Simulation summary

## β-TaNO [P21/c], Pt substituting for Ta, 1 in 8
HSE06 results
calculated maximum gap around the Fermi energy: 1.734 eV
calculated gap between the highest occupied and lowest unoccupied levels: 1.734 eV
net spin magnetic moment per cell: 1 μ_B
highest spin magnetic moment among all atomic sites: 0.618 μ_B
experiment: undoped TaNO (P21/c): band gap 2.29 eV

## Ga3Al4BN8 [Cm, #8]
HSE12 results
calculated maximum gap around the Fermi energy: 4.763 eV
calculated gap between the highest occupied and lowest unoccupied levels: 4.763 eV

## Ca2PtO4 [Pbam, #55], neutral O monovacancy (next to 4 Ca and 1 Pt), 28-atom cell
HSE06 results
calculated maximum gap around the Fermi energy: 2.393 eV
calculated gap between the highest occupied and lowest unoccupied levels: 2.393 eV

## Ba2SiS4 (barium thiosilicate) [Ama2, #40], Al on the Si site, 1 in 4
BLYP results
calculated maximum gap around the Fermi energy: 3.167 eV
calculated gap between the highest occupied and lowest unoccupied levels: 0.000 eV

## La2MoO6 [I4_1/acd, #142]
M05 results
calculated maximum gap around the Fermi energy: 4.979 eV
calculated gap between the highest occupied and lowest unoccupied levels: 4.979 eV
experiment: optical gap 3.65 eV (at an unstated temperature, by reflection spectroscopy, on a powder)

## LiYS2 [I4_1/amd, #141], neutral Y monovacancy, 32-atom cell
EV93 results
remark: doubtful: the moment doesn't fit the electron count, so bands are partly filled on this k-mesh
calculated maximum gap around the Fermi energy: 2.327 eV
calculated gap between the highest occupied and lowest unoccupied levels: 0.000 eV

## ordered Cd0.75Zn0.25S [Pm, #6]
HSE06 results
calculated maximum gap around the Fermi energy: 2.240 eV
calculated gap between the highest occupied and lowest unoccupied levels: 2.240 eV

## Sr2HfSnO6 [P2_1/c, #14], Sc on the Hf site, 1 in 4
r2SCAN results
calculated maximum gap around the Fermi energy: 4.926 eV
calculated gap between the highest occupied and lowest unoccupied levels: 0.000 eV

## RbFeS2O8 [P-3, #147], neutral Fe on the S site, 36-atom cell
HSEsol results
remark: not the ground state
calculated maximum gap around the Fermi energy: 3.019 eV
calculated gap between the highest occupied and lowest unoccupied levels: 3.019 eV
net spin magnetic moment per cell: 17 μ_B
highest spin magnetic moment among all atomic sites: 4.188 μ_B

## HgIn2Se2Te2 [C2, #5], Zn on the In site (site 1 of 2), 1 in 10
r2SCAN results
calculated maximum gap around the Fermi energy: 0.873 eV
calculated gap between the highest occupied and lowest unoccupied levels: 0.000 eV

## double perovskite Ba2ScSbO6, Bi on the Sb site, 1 in 4
GW (G0W0 from r2SCAN) results
calculated maximum gap around the Fermi energy: 4.096 eV
calculated gap between the highest occupied and lowest unoccupied levels: 4.096 eV
experiment: undoped Ba2ScSbO6 (Fm-3m): band gap 4.2 eV (powder, diffuse reflectance)

## 1T-tin diselenide [P-3m1, #164]
HSE06+D3(BJ) results
calculated maximum gap around the Fermi energy: 1.295 eV
calculated gap between the highest occupied and lowest unoccupied levels: 1.295 eV
experiment: band gap 1.0 eV